Computed values

When CdP2 in Pna21, orthorhombic is calculated with DFT-r2SCAN, the cadmium phonon band centre is 100 1/cm and the phosphorus phonon band centre is 302 1/cm.
When electron transport in Ba3MoO6 in P21/c, monoclinic is calculated with r²SCAN with spin–orbit coupling, the S at carrier concentration 1e+18 cm⁻³ and T = 900 K is -723 μV K⁻¹, the S at carrier concentration 1e+19 cm⁻³ and T = 900 K is -525 μV K⁻¹, the S at carrier concentration 1e+20 cm⁻³ and T = 900 K is -328 μV K⁻¹ and the S at carrier concentration 1e+21 cm⁻³ and T = 900 K is -143 μV K⁻¹.
We ran DFT-r2SCAN on syngenite (K2Ca(SO4)2·H2O) and found that its K RMS displacement per axis at 298 K is 0.143 Å, its Ca RMS displacement per axis at 298 K is 0.101 Å, its H RMS displacement per axis at 298 K is 0.176 Å, its S RMS displacement per axis at 298 K is 0.100 Å and its O RMS displacement per axis at 298 K is 0.135 Å.
We ran DFT-HSE06 on Te2SO7 in Pmn21, orthorhombic and found that its ion-clamped dielectric constant is 3.90, its refractive index is 1.97, its optical anisotropy Δn is 0.076, its normal-incidence reflectivity from ε_∞ is 0.107 and its electronic polarizability is 16.0 Å³ per formula unit.
When holes in Ag2CdSiS4 in I-42m is calculated with r²SCAN with spin–orbit coupling, the S at carrier concentration 1e+18 cm⁻³ and T = 300 K is 597 μV K⁻¹, the S at carrier concentration 1e+19 cm⁻³ and T = 300 K is 399 μV K⁻¹, the S at carrier concentration 1e+20 cm⁻³ and T = 300 K is 201 μV K⁻¹ and the S at carrier concentration 1e+21 cm⁻³ and T = 300 K is 62 μV K⁻¹.
We ran r²SCAN+U on Sr6BiFe(BO3)6 in R-3, rhombohedral and found that its Sr RMS displacement per axis at 0 K is 0.041 Å, its Bi RMS displacement per axis at 0 K is 0.031 Å, its Fe RMS displacement per axis at 0 K is 0.039 Å, its B RMS displacement per axis at 0 K is 0.053 Å and its O RMS displacement per axis at 0 K is 0.061 Å.
When SrVTeO6 in P312, trigonal is calculated with DFT-r2SCAN, the total magnetic moment per atom is 0.00 μ_B/atom.
When electron transport in YBO3 in Cmcm, orthorhombic is calculated with HSE06 with spin–orbit coupling, the S at carrier concentration 1e+18 cm⁻³ and T = 300 K is -653 μV K⁻¹, the S at carrier concentration 1e+19 cm⁻³ and T = 300 K is -455 μV K⁻¹, the S at carrier concentration 1e+20 cm⁻³ and T = 300 K is -257 μV K⁻¹ and the S at carrier concentration 1e+21 cm⁻³ and T = 300 K is -79 μV K⁻¹.
We ran DFT-r2SCAN on Y3Pd2Si3 in Cmcm, orthorhombic and found that its compressive thermal stress along a per unit temperature rise in a fixed cell at room temperature is 3.3 MPa/K, its b-axis thermal pressure coefficient at room temperature is 3.9 MPa/K and its temperature derivative of thermal pressure in the c direction at room temperature is 4.0 MPa/K.
We ran r²SCAN+rVV10 on K2SiAs2 in Ibam and found that its phonon cut-off frequency ν_max is 425 1/cm, its phonon band center is 165 1/cm, its first-moment Debye temperature is 317 K, its width of the widest forbidden frequency range between phonon bands is 99 1/cm, its phonon zero-point energy E_ZP is 30.7 meV/atom and its specific heat c_v at 298 K is 0.453 J/g·K.
When InGaAl2O6 in C2/c is calculated with DFT-r2SCAN, the frequency of the most intense IR-active phonon is 446 1/cm, the I_IR of the strongest band is 1055 km/mol, the infrared intensity sum is 6519 km/mol and the highest LO frequency of the IR-active modes is 915 1/cm.
We ran DFT-r2SCAN on YNiAl4 in Cmcm, orthorhombic and found that its Eliashberg coupling constant λ is 0.33, its percentage of the electron-phonon coupling constant λ from the three lowest branches is 19 %, its superconducting critical temperature T_c is 0.00 K, its anisotropic superconducting transition temperature is 0.00 K, its γ (with electron-phonon mass enhancement) is 6.7 mJ/(K² mol of formula units) and its electronic density of states N(E_F) for both spin directions is 0.36 per eV per atom.
We ran DFT-r2SCAN on YCu2 in Imma, orthorhombic and found that its vibrational free energy at 50 K is 24 meV/atom, its vibrational free energy at 100 K is 19 meV/atom, its vibrational free energy at 200 K is -4 meV/atom, its vibrational free energy at 298 K is -39 meV/atom, its vibrational free energy at 600 K is -189 meV/atom and its vibrational free energy at 1000 K is -447 meV/atom.
We ran DFT-r2SCAN on Cr2AlC MAX phase in P63/mmc and found that its Cr RMS displacement per axis at 0 K is 0.036 Å, its Al RMS displacement per axis at 0 K is 0.049 Å and its C RMS displacement per axis at 0 K is 0.051 Å.
We ran DFT-r2SCAN on ordered Mg0.5Hg0.25Cd0.25S in I-42m, tetragonal (at 300 K) and found that its phonon frequency below which 50% of the heat is carried for a grain size of 100 nm is 105 1/cm and its phonon frequency below which 90% of the heat is carried for a grain size of 100 nm is 170 1/cm.
We ran r²SCAN+rVV10 on ordered Hf0.5Zr0.5S3 in Pm, monoclinic (at 600 K) and found that its median phonon MFP for thermal transport is 35 nm, its median group velocity of heat-carrying phonons is 2.6 km/s and its κ-weighted median phonon relaxation time is 12 ps.
We ran DFT-r2SCAN on Co2Ge in Pnma, orthorhombic (at 300 K) and found that its cubic-to-harmonic force ratio in percent at classical thermal displacements is 19, its 4ph percentage of the scattering rate of heat-carrying modes is 7 and its percentage of κ_lat carried by phonon coherences is 9.
We ran r²SCAN+U on NaFePO4 in Pnma, orthorhombic (remark: has imaginary modes) and found that its lowest phonon frequency ω_min (imaginary shown as negative) is -26 1/cm, its phonon cut-off frequency ν_max is 1123 1/cm and its frequency of the uppermost LO branch as q → 0 is 1123 1/cm.
When electron transport in Bi2Te3 in Fmm2, orthorhombic is calculated with r²SCAN with spin–orbit coupling (remark: The undoped crystal's own electrons and holes change the coefficient by 10 μV/K or more up to 10¹⁸ per cm³ at 300 K, up to 10¹⁹ at 600 K and up to 10²⁰ at 900 K, and the second set's often at heavier doping and lower temperature too. Those values hang on the gap, and on giving electrons and holes the same relaxation time. r2SCAN usually makes a gap too narrow. HSE06 gives these bands a gap of 0.18 eV), the S at carrier concentration 1e+18 cm⁻³ and T = 300 K is -214 μV K⁻¹, the S at carrier concentration 1e+19 cm⁻³ and T = 300 K is -187 μV K⁻¹ and the S at carrier concentration 1e+20 cm⁻³ and T = 300 K is -52 μV K⁻¹.
When CsCuS4 in P212121, orthorhombic is calculated with r²SCAN+rVV10 and r²SCAN, the maximum TSM electromechanical coupling k² is 1.2 %, the largest effective e_31 of a substrate-clamped film is 0.15 C m⁻² and the maximum energy harvesting figure of merit is 0.38 GPa.
We ran DFT-r2SCAN on tetragonal WSi2 in I4/mmm, tetragonal (at 600 K) and found that its median phonon MFP for thermal transport is 27 nm, its median group velocity of heat-carrying phonons is 3.5 km/s and its κ-weighted median phonon relaxation time is 7.6 ps.
When GeSbP in Pm is calculated with r²SCAN+rVV10 and r²SCAN, the highest longitudinal piezoelectric constant e is 0.57 C m⁻², the maximum d_33 over all directions is 10.6 pC/N, the maximum shear piezoelectric charge constant is 13.3 pC/N, the magnitude of d_h is 8.9 pC/N, the max. longitudinal piezo voltage constant g is 50.6 mV m/N and the maximum piezoelectric coupling k² for the thickness mode is 2.6 %.
When TeSe2 in P1, triclinic is calculated with r²SCAN+rVV10 and r²SCAN (remark: signs depend on the cell's orientation), the d31 coefficient is -1.4 pC/N, the d32 coefficient is 0.1 pC/N, the d33 coefficient is -11.3 pC/N, the d34 coefficient is -5.1 pC/N, the d35 coefficient is -133 pC/N and the d36 coefficient is -40.8 pC/N.
As measured, SnS (Pnma) has an electronic permittivity of 19 (single crystal, along b, 300 K, oscillator fit to polarised far-infrared reflectivity). When beta-SnS is calculated with r²SCAN+rVV10 and r²SCAN, the average electronic dielectric constant is 16.59.
When LuV6Sn6 in P6/mmm, hexagonal is calculated with PBEsol with spin–orbit coupling, the electrical resistivity at 300 K is 84.0 μΩ cm.
We ran DFT-r2SCAN on Na2Al2Si3O10·2H2O in Fdd2, orthorhombic (remark: signs depend on the cell's orientation) and found that its piezoelectric constant e15 is 0.26 C m⁻², its piezoelectric constant e24 is -0.13 C m⁻², its piezoelectric constant e31 is 0.19 C m⁻², its piezoelectric constant e32 is -0.15 C m⁻² and its piezoelectric constant e33 is -0.03 C m⁻².
We ran DFT-r2SCAN on the inner-shell 2p electrons of Zn atoms in ordered ZnTe0.125Se0.875 in F-43m, cubic (reference: zinc, in space group 194) and found that its binding energy E_B (E_VBM = 0) is 1021.36 eV, its core-level binding energy shift is -0.44 eV, its initial-state BE shift is -1.54 eV and its screening contribution to ΔE_B is 1.10 eV.
We ran DFT-r2SCAN on SrCu2F8 in I-4, tetragonal and found that its vibrational free energy at 50 K is 53 meV/atom, its vibrational free energy at 100 K is 50 meV/atom, its vibrational free energy at 200 K is 35 meV/atom, its vibrational free energy at 298 K is 12 meV/atom, its vibrational free energy at 600 K is -99 meV/atom and its vibrational free energy at 1000 K is -301 meV/atom.
When holes in Ga4SnSb2Te in I-42m, tetragonal is calculated with r²SCAN with spin–orbit coupling (remark: The undoped crystal's own electrons and holes change the coefficient by 10 μV/K or more up to 10¹⁸ per cm³ at 600 K and up to 10¹⁹ at 900 K, and the second set's often at heavier doping and lower temperature too. Those values, of which some even have their sign reversed, hang on the gap, and on giving electrons and holes the same relaxation time. r2SCAN usually makes a gap too narrow. HSE06 gives these bands a gap of 0.63 eV), the S at carrier concentration 1e+18 cm⁻³ and T = 600 K is 175 μV K⁻¹, the S at carrier concentration 1e+19 cm⁻³ and T = 600 K is 298 μV K⁻¹, the S at carrier concentration 1e+20 cm⁻³ and T = 600 K is 138 μV K⁻¹ and the S at carrier concentration 1e+21 cm⁻³ and T = 600 K is 57 μV K⁻¹.
When ZnGeAsP in I212121, orthorhombic is calculated with DFT-r2SCAN, the temperature coefficient of the valence band edge at room temperature (fixed lattice) is 0.08 meV/K, the shift of the valence band top due to zero-point vibrations in a fixed cell is 17 meV and the VB edge energy shift ΔE_v at room temperature excluding lattice expansion is 32 meV.
When holes in ordered AgInTe1.5Se0.5 in C2, monoclinic is calculated with HSE06 with spin–orbit coupling, the S at carrier concentration 1e+18 cm⁻³ and T = 900 K is 536 μV K⁻¹, the S at carrier concentration 1e+19 cm⁻³ and T = 900 K is 421 μV K⁻¹, the S at carrier concentration 1e+20 cm⁻³ and T = 900 K is 235 μV K⁻¹ and the S at carrier concentration 1e+21 cm⁻³ and T = 900 K is 93 μV K⁻¹.
When Rb2MnO4 in Pnma, orthorhombic is calculated with r²SCAN+U (remark: without LO-TO splitting), the highest Γ-point phonon frequency is 942 1/cm.